First-principles data

PBE run on Ga4C3 in R-3m, (11-20) surface, 5.1 Å film (remark: doubtful: it includes the strain energy of another functional's geometry) finished: γ_surf = 1.33 J/m2
PBE run on orthorhombic Sc2InAlN4 in Pmmm finished: electron band mass = 0.26 m_e
PBEsol run on orthorhombic ScCoSn in Fmmm finished: density of states within about 0.4 eV of the Fermi energy = 0.970 states/eV per atom, largest atomic spin magnetic moment = 0.001 μ_B
PW91 run on Ta3CN2 in Amm2, (010) surface, 13.8 Å film (remark: doubtful: it includes the strain energy of another functional's geometry) finished: γ_surf = 3.26 J/m2
rSCAN run on trigonal FeCo2 in P-3m1 finished: net magnetization = 2.13 μ_B/atom
PBEsol run on rutile-type ZrO2 in P42/mnm, F substituting for O, under +1% of biaxial strain in the (001) plane, 6.25% F finished: computed largest spacing between adjacent energy levels near the Fermi level = 3.702 eV, computed electronic gap between occupied and empty levels = 0.000 eV; vs lab value: undoped ZrO2 (phase not stated): band gap 5.8 eV
HSE06@PBE run on chalcopyrite MgSiN2 (110) surface in I-42d, thickness t = 8.2 Å finished: EA = 2.46 eV
HSE06@PBE run on monoclinic CdHg2Te3 in C2 finished: computed largest spacing between adjacent energy levels near the Fermi level = 1.266 eV, computed electronic gap between occupied and empty levels = 1.266 eV
PBEsol+D3(BJ) run on monoclinic In2GaAl3P3As3 in Cm finished: electron band mass = 0.10 m_e
WC run on hexagonal HfSi (10-10) surface in P63/mmc, thickness t = 6.5 Å finished: density of states within about 0.2 eV of the Fermi energy = 0.320 states/eV per atom
PBEsol run on marcasite FeTe2 in Pnnm, (001) surface, 7.7 Å film (remark: doubtful) finished: mean distance to the closest neighbouring atom = 2.412 angstrom, extent of the slab's atomic coordinates along the surface normal = 5.825 angstrom, minimum atomic pair distance r_min = 2.378 angstrom
PBE run on tetragonal ordered In0.625Ga0.375N in P-4 finished: cell length a = 4.862 angstrom, c-axis lattice parameter = 9.633 angstrom
AM05 run on hexagonal Be5Zr in P6/mmm finished: density of states within about 0.4 eV of the Fermi energy = 0.255 states/eV per atom
HSE06@PBE run on anatase HfO2 (110) surface in I41/amd, thickness t = 7.0 Å finished: IP = 7.14 eV
PBEsol run on monoclinic Hf3Ti3C2N4 in Cm, neutral C monovacancy (VC) (next to 4 Hf and 2 Ti), 36-atom supercell, referenced to the pure elements finished: E_f = 1.41 eV
HSE06@PBE run on wurtzite AlN (10-10) surface in P63mc, thickness t = 5.4 Å finished: computed min. direct gap = 3.856 eV; vs lab value: bulk AlN (P63mc): band gap 6.02 eV (298 K, direct)
PBEsol run on trigonal Ba3SrNb2O9 in P-3m1 finished: computed largest spacing between adjacent energy levels near the Fermi level = 2.853 eV, computed electronic gap between occupied and empty levels = 2.853 eV
HSE06@PBE run on monoclinic ordered HfS1.25Se0.75 in Cm, two-dimensional (2D) nanosheet, 2-layer finished: computed VBM–CBM gap = 1.69 eV
PBE run on orthorhombic Ni2PI (100) surface in Pmn21, thickness t = 5.2 Å finished: work function Φ = 5.26 eV
r2SCAN run on trigonal Cd12S9TeSe2 in P31m finished: directionally averaged hole effective mass (harmonic mean) = 0.376 m_e, Cd4S3Se–Cd4S3Te mixing energy (P3m1 endmembers as reference) = -0.798 meV per atom
vdW-DF-cx run on hexagonal Cu6GaSn in P-6m2 finished: density of states within about 0.4 eV of the Fermi energy = 0.299 states/eV per atom
PW91 run on trigonal HfWCN in P3m1, Zr incorporated on the Hf sublattice (ZrHf), 1 out of 9 finished: density of states within about 0.4 eV of the Fermi energy = 0.375 states/eV per atom
PBE run on RbAlGeO4 in P63 finished: G_Hill = 31.06 GPa, Hill Young's modulus E_H = 78.83 GPa, C11 = 88.95 GPa, C12 = 30.18 GPa, C13 = 31.87 GPa, C33 = 164.4 GPa
PBE run on orthorhombic ZnGeN2 (100) surface, thickness t = 11.0 Å finished: mean distance to the closest neighbouring atom = 1.868 angstrom, extent of the slab's atomic coordinates along the surface normal = 9.454 angstrom, minimum atomic pair distance r_min = 1.767 angstrom
GLLB-SC run on orthorhombic ordered Hf0.5Zr0.5O2 in Pban finished: computed VBM–CBM gap = 7.38 eV
LDA run on Sb2SeTe2 in R-3m, sheet, 2 layers finished: IP = 5.40 eV
optB86b-vdW run on monoclinic WMo2S3Se3 in Cm, two-dimensional (2D) nanosheet, 2-layer (remark: doubtful) finished: IP = 5.05 eV
PBE run on HfTiO4 in P21, (100) surface, 9.7 Å film (remark: doubtful: it includes the strain energy of another functional's geometry) finished: γ_surf = 1.25 J/m2
r2SCAN run on monoclinic Ga7AsSb6 in Cm, S incorporated on the Sb sublattice (SSb) (site 3 of 6), 1 out of 18 finished: cell length a = 7.432 angstrom, unit-cell parameter b = 4.288 angstrom, c-axis lattice parameter = 24.55 angstrom, average nearest-neighbor distance at the 4-coordinate dopant site = 2.522 angstrom, volume change per atom = -0.659 %
PET-OMat-S (machine-learned potential) run on monoclinic ZnSiPAs in Cc finished: lowest optical phonon frequency at Γ (imaginary shown as negative) = 88.98 cm⁻¹
PBEsol run on tetragonal Sr2HfSnO6 (100) surface in I4/m, thickness t = 5.7 Å finished: EA = 2.49 eV
AM05 run on tetragonal LaMnSi (100) surface in P4/nmm, thickness t = 10.0 Å finished: work function Φ = 2.43 eV; vs lab value: LaMnSi (P4/nmm): work function 3.2 eV